DFT results

Q: What does DFT (PBEsol) give for Mg₂Ge₂P₃Bi [C2, No. 5] (remark: doubtful)?
A: The static dielectric constant κ is 16.5.

Q: What does HSE06 hybrid DFT give for MnIr2 [Cmmm] (+1.2% uniaxial strain along [010])?
A: The net magnetic moment μ is 1.10 μB per atom.

Task: estimate the PET-OMat-S (machine-learned potential) result for BaMgPtGe₂ [I-4m2, No. 119].
Answer: E_form -0.60 eV per atom

Task: estimate the r2SCAN meta-GGA result for In6AsP2Sb3 [C2/m].
Answer: E_form -0.07 eV per atom

Task: estimate the r2SCAN+rVV10 result for MoAl₅ [P-62m, No. 189].
Answer: electronic DOS in a window of about ±0.2 eV centered on the Fermi energy 0.524 states/eV per atom

Q: What does r2SCAN+D3(BJ)-ATM give for Ca₂ZrTiO₆ [C2/m, No. 12]?
A: The me* is 0.86 m0.

Task: estimate the PET-OMat-S (machine-learned potential) result for Fe₂CoGe [P4/mmm, No. 123] (remark: without LO-TO splitting).
Answer: highest Γ-point phonon frequency 277 cm^-1

Task: estimate the r2SCAN meta-GGA result for 2H-CuAlO2 [P63/mmc].
Answer: a 2.843 Å, unit-cell edge length c 11.31 Å, density 5.138 g/cc, mean distance to the closest neighbouring atom 1.875 Å and mean Al–neighbor distance (6 nearest neighbors) 1.903 Å
In the lab, it shows a = 2.858, c = 11.293 Å (diffraction). In the lab, CuAlO2 (rhombohedral, R-3m) shows a density of 5.104 g/cm³ (X-ray).

Task: estimate the DFT-LDA result for K₂NaSbO₄ [I-4, No. 82] (remark: doubtful: it relaxed to a cell whose proportions differ from the given one's by over 8%).
Answer: harmonic average of the effective mass of holes over crystal directions 5.545 m0

Q: What does mBJ give for Ag2CdSiSe2Te2 [C2]?
A: The me* is 0.17 m0.

Task: estimate the MS-PBEl result for TaTi₂AlB₈ [P6/mmm, No. 191] (remark: doubtful: it includes the strain energy of another functional's geometry).
Answer: E_form -0.69 eV per atom

Task: estimate the r2SCAN meta-GGA result for Rb2AuBi [Cmcm] (remark: doubtful).
Answer: harmonic average of the effective mass of holes over crystal directions 1.377 m0

Task: estimate the optPBE-vdW result for Ba₂SrNP [P4/mmm, No. 123].
Answer: elastic tensor component C44 29.07 GPa, VRH Poisson's ratio 0.221, longitudinal sound velocity vl (polycrystalline) 4.285 km/s, transverse sound velocity vt of the polycrystalline aggregate 2.565 km/s and θD^el 272.7 K

Task: estimate the DFT-LDA result for SbSBr [C2/m, No. 12] (at 4 GPa).
Answer: frequency of the lowest Γ-point optical mode (negative values denote imaginary frequencies) 57.78 cm^-1

Task: estimate the HSE06+D3(BJ) result for SnS2 [R-3m] (+1.5% uniaxial strain along [1-100]) (remark: without LO-TO splitting).
Answer: highest Γ-point phonon frequency 373 cm^-1
In the lab, unstrained SnS2 (P-3m1) shows a highest zone-centre phonon of 339 cm⁻¹ (single crystal, room-temperature far-infrared reflectivity).

Q: What does DFT (PBEsol) give for CrSe₂ [Pa-3, No. 205]?
A: The volume is 17.8 Å^3/atom.

Task: estimate the GFN1-xTB (tight binding) result for Pb₄GeTe₅ [I4/mmm, No. 139].
Answer: volume 28.4 Å^3/atom

Task: estimate the BEEF-vdW result for BeMgZn2S4 [P-42m].
Answer: harmonic average of the effective mass of holes over crystal directions 0.560 m0, VRH shear modulus G 33.93 GPa, isotropic Young's modulus in the Voigt–Reuss–Hill (VRH) scheme 87.69 GPa, ω_max(Γ) of the simulation cell 466.3 cm^-1, E_mix (ref. BeZn₃S₄ and BeMg₃S₄, both P-43m) 5.436 meV atom⁻¹ and VRH Poisson's ratio 0.292

Q: What does MS-B86bl give for YSc₂InN [P4/mmm, No. 123]?
A: The volume is 19.6 Å^3/atom.

Q: What does HSEsol give for FeCdSn₂SbAs₃ [Cm, No. 8] (remark: not the ground state)?
A: The net magnetic moment μ is 0.50 μB per atom.

Q: What does PET-OMAD-S+D3(BJ) (machine-learned potential) give for InGa4P3Sb2 [R3m] (-1.5% biaxial strain in the (0001) plane)?
A: The energy relative to the unstrained structure is 4.542 meV atom⁻¹ and the average in-plane normal stress (+ tensile, − compressive) is -2.098 GPa.

Task: estimate the WC result for RbNaLiSb [R3m] (remark: doubtful: it includes the strain energy of another functional's geometry).
Answer: E_form -0.50 eV per atom

Q: What does HSE06 hybrid DFT give for RuCu₄ [R-3m, No. 166]?
A: The volume is 12.4 Å^3/atom.

Q: What does PET-OMat-S (machine-learned potential) give for LuScB2O6 [R-3] (remark: without LO-TO splitting)?
A: The highest Γ-point phonon frequency is 1200 cm^-1.